Simulation summary

When KBS2 (R-3c) is measured, the volume is 24.41 Å³/atom (diffraction).
Q: What does r²SCAN+rVV10 give for potassium metathioborate (space group R-3c, rhombohedral)?
A: The volume is 24 Å^3/atom.

Q: What does r²SCAN+rVV10 give for K2Li2Be3F10 (space group Fdd2)?
A: The volume is 12 Å^3/atom.

Q: What does optB86b-vdW give for Ca4Bi2Te3Br2 (space group P-3m1, trigonal)?
A: The volume is 34 Å^3/atom.

Q: What does hybrid DFT (HSE06) give for K2RhInH6 (space group R-3m, rhombohedral)?
A: The volume is 16 Å^3/atom.